crystal	space group	system	theory	remark	result	measured
Sn3Rh3Sc2	P6_3/mcm, no. 193	-	DFT-PBE	-	computed VBM–CBM gap 0.00 eV	-
K28Rb9Cl37	P-4m2, no. 115	-	r2SCAN+rVV10	-	computed direct gap Eg^dir 4.79 eV	-
antifluorite potassium hexachloroplatinate	Fm-3m, no. 225	-	DFT-HSE06	-	computed VBM–CBM gap 3.16 eV	-
VTeSe	P2_1/m, no. 11	-	DFT-r2SCAN	-	formation energy -0.68 eV/atom	-
Nb2CdLi3O4	R-3m, no. 166	-	DFT-r2SCAN	-	formation energy -2.09 eV/atom	-
Mn3Fe3SiP2	P-6	-	DFT-r2SCAN	-	formation energy -0.49 eV/atom	-
M-niobium pentoxide	-	-	r2SCAN+rVV10	-	formation energy -2.89 eV/atom	Nb2O5 (high-temperature form, P2/m): formation enthalpy = -454 kcal/mol, or -2.812 eV/atom (298 K)
Na2FeCuAs2	Ibam	-	r2SCAN+rVV10	-	magnetic moment 0.00 μ_B/atom	-
OsLa2LiO6	C2/m, no. 12	-	DFT-HSE06	-	volume 12.2 Å³/atom	-
CrNaH4	P2_1, no. 4	transition: Néel	r2SCAN linear response, Monte Carlo	-	Néel temperature from linear-response theory 250 K	-
PdSi2Se5	Amm2, no. 38	-	DFT-HSE06	-	computed direct gap Eg^dir 2.25 eV	-
double perovskite strontium cobalt tungstate	I4/m, no. 87	-	DFT-r2SCAN	-	formation energy -2.62 eV/atom	-
Al3NiO6	P1, no. 1	-	r2SCAN+U	-	modulus of rigidity (G) 131 GPa; Young's modulus 333 GPa	-
lithium tungstate	Fd-3m, no. 227	-	r2SCANh	-	computed direct gap Eg^dir 6.22 eV; computed SOC-corrected band gap 6.15 eV; density ρ 5.81 g/cc; energy relative to the most stable decomposition products 22 meV/atom	Li2WO4 (R-3): optical gap = 3.5 eV (indirect-transition Tauc fit, Kubelka-Munk Tauc plot)
Ni4Mg3O8	R-3m, no. 166	-	r2SCAN+U	-	energy relative to the most stable decomposition products 9 meV/atom	-
Hf2CaSrO6	R3, no. 146	-	PBE0	-	computed direct gap Eg^dir 7.24 eV; density ρ 6.83 g/cc; energy relative to the most stable decomposition products 46 meV/atom	-
AuNa3O2	Fmmm, no. 69	-	DFT-r2SCAN	-	volume 17.9 Å³/atom	AuNa3O2 (P42/mnm): volume = 17.97 Å³/atom (diffraction)
LiHS	I222	-	DFT-r2SCAN	-	magnetic moment 0.00 μ_B/atom	-
CsAuO	Pnma	-	r2SCAN+rVV10	-	incompressibility 21 GPa	-
Cs5NaSe3	Amm2	-	DFT-HSE06	-	computed direct gap Eg^dir 2.80 eV	-
TcV3Lu4O14	R-3m, no. 166	-	r2SCAN+U	-	magnetic moment 0.27 μ_B/atom	-
Mn2O3	Immm	-	r2SCAN+U	-	density ρ 4.93 g/cc; energy relative to the most stable decomposition products 95 meV/atom; density of states at the Fermi level 0.23 per eV per atom	Mn2O3 (cubic, Ia-3): density = 5 g/cm³ (298 K)
Rb4CoS4	P-421c	-	DFT-r2SCAN	-	volume 32.6 Å³/atom	-
ReMnBa2O6	R-3m, no. 166	-	r2SCAN+U	-	density ρ 7.28 g/cc; energy relative to the most stable decomposition products 80 meV/atom; density of states at the Fermi level 0.28 per eV per atom	-
iron(II,III) sulfide	Fd-3m, no. 227	-	DFT-PBE	-	highest magnetic moment on any atom 1.88 Bohr magnetons; magnetic polarization J 0.22 T; magnitude of the spin polarisation P at the Fermi energy 47 %	ordered moment = 3 μB (for Fe, 10 K, neutron powder diffraction), net moment = 0.534 μB/atom (at 5 K, from the saturation magnetisation, on a powder of microcrystals)
sodium sulfide	P4_2/mnm, no. 136	-	DFT-r2SCAN	-	volume 27.3 Å³/atom	Na2S (Fm-3m): volume = 23.39 Å³/atom (diffraction)
CuCrCl4	P4/mbm	-	r2SCAN+U	-	density ρ 2.33 g/cc; energy relative to the most stable decomposition products 292 meV/atom	-
NiMn3Sb2	P4/nmm, no. 129	-	DFT-r2SCAN	the magnetic order is undecided	magnetic moment 0.62 μ_B/atom	-
Mg2Gd3Na3S8	C2/m, no. 12	-	DFT-PBE	-	magnetic moment 0.00 μ_B/atom	-
Pt2PdI6	P-1, no. 2	-	DFT-HSE06	-	computed direct gap Eg^dir 1.73 eV	-
ZnBa3O4	R-3c, no. 167	-	DFT-r2SCAN	-	volume 18.6 Å³/atom	-
BiLaOSe2	P-3m1, no. 164	-	r2SCAN+rVV10	-	formation energy -1.92 eV/atom	-